DFT results

half-Heusler VFeSb, +0.5% uniaxial strain along [001] by r2SCAN meta-GGA => calculated direct band gap 1.218 eV
Nb$_4$B$_2$SnTe (space group P$\bar{6}$m2, #187), +2.4% uniaxial strain along [11-20], other dimensions held by HSE06 hybrid DFT => calculated band gap 0.00 eV
B$_3$N$_2$P (space group Imm2, #44), +3.6% biaxial strain in the (100) plane, other dimensions held by r2SCANh => calculated direct band gap 1.246 eV
AgTlInAlF$_6$ (space group F$\bar{4}$3m, #216) by PET-MAD-S 1.6 (machine-learned potential) => highest Γ-point phonon frequency of the simulation cell 561.1 1/cm
ZnSc$_2$In (space group Cmcm, #63) by HSE06 hybrid DFT => calculated band gap 0.00 eV
Mg$_3$Cd$_3$S$_5$Se (space group P3m1, #156) by r2SCAN meta-GGA => volume 24.6 Å³ per atom
B20 NiSi by PBEsol+DMFT => largest paramagnetic-state d-shell local moment at long times 0.025 μB, largest instantaneous d-electron local moment 0.963 μB, mass enhancement factor 1.116
CsCl-type LuZn by HSE06 hybrid DFT => density of states within about 0.2 eV of the Fermi energy 0.536 states/eV per atom, average band velocity magnitude at E$_F$ 6.485 10⁵ m/s
ScSbSe (space group I4/mmm, #139) by PET-OMat-S (machine-learned potential) (remark: without LO-TO splitting) => maximum zone-center phonon frequency (no LO-TO splitting) 216 1/cm
A15 Mo$_3$Pt by DFT-LDA => density of states within about 0.4 eV of the Fermi energy 0.977 states/eV per atom
PrAgGa2Al (space group I-4m2) by PET-OMat-S (machine-learned potential) (remark: without LO-TO splitting) => maximum zone-center phonon frequency (no LO-TO splitting) 250 1/cm
CaTlSCl (space group R3m, #160) by rVV10 => harmonic mean of the directional hole effective masses 0.648 m₀, modulus of rigidity (Hill average) 13.60 GPa, Young's modulus (Voigt–Reuss–Hill average) 35.28 GPa, elastic constant C$_{11}$ 53.60 GPa, elastic constant C$_{12}$ 20.49 GPa
La$_3$Y$_3$Zn$_3$AlGa$_2$ (space group Imm2, #44) by r2SCAN+SOC => formation energy -0.47 eV per atom
SrLa$_2$HfO$_6$ (space group R$\bar{3}$, #148) by mTASK => calculated direct band gap 5.991 eV
zinc-blende GaN, +1.2% biaxial strain in the (110) plane by r2SCAN meta-GGA (remark: without LO-TO splitting) => maximum zone-center phonon frequency (no LO-TO splitting) 537 1/cm; vs measured: unstrained GaN (F-43m): highest zone-centre phonon 552 cm⁻¹
FeIn2 (space group Fmmm) by SevenNet-l3i5 (machine-learned potential) (remark: not the ground state) => volume 19.6 Å³ per atom
low cristobalite (SiO$_2$), +3% uniaxial strain along [001] by r2SCAN meta-GGA => minimum optical phonon frequency ω$_{min}$ at the Γ point (imaginary modes negative) 25.92 1/cm
Sr$_4$PBiO (space group I4mm, #107) by LAK (remark: doubtful) => harmonic mean of the directional hole effective masses 0.364 m₀
Ac$_4$SeS$_3$Br$_4$ (space group I$\bar{4}$2m, #121) by GGA-PBEsol => modulus of rigidity (Hill average) 16.64 GPa, Young's modulus (Voigt–Reuss–Hill average) 44.88 GPa, highest Γ-point phonon frequency of the simulation cell 268.9 1/cm, energy relative to the composition-weighted average of AcSBr and AcSeBr in their P4/nmm forms 3.959 meV atom⁻¹, Poisson's ratio (Voigt–Reuss–Hill average) 0.349, longitudinal acoustic velocity (polycrystalline average) 3.396 km s⁻¹
In$_3$GaAs$_4$ (space group P$\bar{4}$m2, #115), -0.75% biaxial strain in the (110) plane by PET-OMAD-S (machine-learned potential) => strain energy 0.740 meV atom⁻¹, avg. in-plane stress (+ = tension) -0.574 GPa
ScGe$_2$ (space group Cmcm, #63), +2.4% uniaxial strain along [001] by r2SCAN meta-GGA => lattice constant a 3.847 angstrom, unit cell dimension b 14.94 angstrom, c lattice constant 3.879 angstrom, crystallographic density D$_x$ 5.666 g/cm^3, ⟨d$_{NN}$⟩ 2.705 angstrom, distance from germanium to the closest atom in its first coordination shell 2.564 angstrom
YScZnAg (space group F$\bar{4}$3m, #216) by DFT-LDA => volume 19.9 Å³ per atom
InGa$_4$P$_3$As$_2$ (space group R3m, #160), +1% uniaxial strain along [11-20] by GGA-PBEsol => volume 22.3 Å³ per atom
GaAl$_2$BP$_4$ (space group Amm2, #38) by PET-OMAD-S (machine-learned potential) => Tr(κ$_L$)/3 at room temperature 29.41 W/(m K), average lattice thermal conductivity of the isotopically pure crystal at room temperature 30.17 W/(m K)
YZrP$_2$ (space group R$\bar{3}$m, #166) by DFT-LDA => density of states within about 0.2 eV of the Fermi energy 0.379 states/eV per atom, average band velocity magnitude at E$_F$ 6.375 10⁵ m/s
PdRhIn$_2$ (space group Fm$\bar{3}$m, #225), on the lattice of PdNiIn2 by HSE06 hybrid DFT => density of states within about 0.2 eV of the Fermi energy 0.387 states/eV per atom, average band velocity magnitude at E$_F$ 8.929 10⁵ m/s
AuIn$_3$As$_2$Te$_2$ (space group P$\bar{4}$m2, #115), at 2 GPa by HISS => calculated band gap 0.37 eV
In$_3$AlN$_3$As (space group Pm, #6) by r2SCAN meta-GGA => minimum optical phonon frequency ω$_{min}$ at the Γ point (imaginary modes negative) 63.24 1/cm
NbCd2 (space group P6/mmm) by HISS+SOC => calculated band gap 0.00 eV
Rb$_2$NaInCl$_6$ (space group Fm$\bar{3}$m, #225) by GGA-PBEsol => threshold energy for strong absorption (10 per micrometer) 4.506 eV, spectral reflectance at 589 nm 8.542 %, real part of the complex refractive index at 589 nm 1.826, Im(ñ) at 589 nm 0.000, real part of the complex refractive index at 193 nm 2.603, Im(ñ) at 193 nm 0.444
Ba$_2$CuAl$_2$ (space group R$\bar{3}$m, #166) by r2SCAN+SOC => formation energy -0.22 eV per atom
Sn$_2$PbGeSe$_8$ (space group P2/m, #10), +3% shear strain between [100] and [010] by rVV10 => minimum optical phonon frequency ω$_{min}$ at the Γ point (imaginary modes negative) -45.43 1/cm